Calculated properties

crystal  space group  case  method  volume per atom [Å^3/atom]  lab value
WN (tungsten mononitride)  P63/mmc  -  vdW-DF-cx  10.1  WN (P-6m2): volume 10.23 Å³/atom (diffraction)
SnSiSe4  C2  (010) in-plane biaxial strain of -4.5%  PET-MAD-S 1.6 (machine-learned potential)  29.4  -
gamma-lithium metaborate  -  under uniaxial strain of -0.5% in the [001] direction  PBE+D3(BJ)  7.2  unstrained LiBO2 (P21/c): volume 9.26 Å³/atom (diffraction)
PtCu6 intermetallic  R-3m  P = 5 GPa  PBEsol  11.8  -
HgS  P3121  at 4 GPa  SevenNet-0 (machine-learned potential)  21.1  HgS (P3221) at ambient pressure: volume 23.55 Å³/atom (diffraction)
HfZrBr4Cl4  P2  -  PBE+D3(BJ)  30.1  -
Ga2GeSiO7  Cm  -  PBE  11.5  -
gallium aluminum nitride (Ga5AlN6)  Cm  -  GFN1-xTB (tight binding)  12.9  -